Computed values

With mBJ, we obtain for PbSrTi2O6 (#123) (on the lattice of PbCaTi2O6) a theoretical smallest direct gap of 2.299 eV.

With HSE06@PBE, we obtain for Cs2SiP2 (#72) (-1% uniaxial strain along [010]) a theoretical smallest direct gap of 2.344 eV.

With GW (G0W0 from PBE), we obtain for trimagnesium diantimonide (#224) a theoretical smallest direct gap of 1.010 eV.

With B3LYP, we obtain for Na2O (Fm-3m) (+1.2% uniaxial strain along [111]) a theoretical smallest direct gap of 3.676 eV.

Calculations on ZrHfO4 (#13) with HSE06 hybrid DFT yield a theoretical smallest direct gap of 5.821 eV.

With TASK, we obtain for red copper oxide (#224) (+1.5% biaxial strain in the (001) plane, other dimensions held) a theoretical smallest direct gap of 0.904 eV. Measurements on unstrained Cu2O (cuprite, Pn-3m) find a band gap of 2.17 eV (single crystal, 1.2 K, optical absorption).

Calculations on GaSBr (Pmmn) (on the lattice of CrSBr) with vdW-DF-C09 yield a theoretical smallest direct gap of 1.058 eV.

With r2SCAN meta-GGA, we obtain for MoW2O9 (Cmmm) (+3% uniaxial strain along [001], other dimensions held) a theoretical smallest direct gap of 1.355 eV.

Calculations on YSc2N3 (Immm) with HSEsol yield a theoretical smallest direct gap of 1.451 eV.

With HSEsol, we obtain for a nanosheet of SnPbF8 a theoretical smallest direct gap of 4.493 eV.

Calculations on In4GaSb5 (#44) with r2SCAN meta-GGA (remark: doubtful: the gap is so narrow that the bands may be crossed or inverted) yield a theoretical smallest direct gap of 0.032 eV. As measured, Ga0.2In0.8Sb (alloy, F-43m) has a band gap of 0.23 eV (polycrystal, 300 K, electrical and optical).

Calculations on SnSiO4 (#187) with HSE06@PBE yield a theoretical smallest direct gap of 4.771 eV.

With r²SCAN+rVV10, we obtain for lanthanum orthotantalate (#13) (+0.5% uniaxial strain along [001]) a theoretical smallest direct gap of 4.688 eV.

Calculations on Mg2CdZnO4 (#123) (at 3 GPa) with RPBE yield a theoretical smallest direct gap of 2.517 eV.

Calculations on α-diboron trioxide (#152) with HSE06@PBE yield a theoretical smallest direct gap of 8.797 eV.

Calculations on a sheet of Al2SeS (+2% biaxial strain in its plane) with r2SCAN meta-GGA yield a theoretical smallest direct gap of 2.953 eV.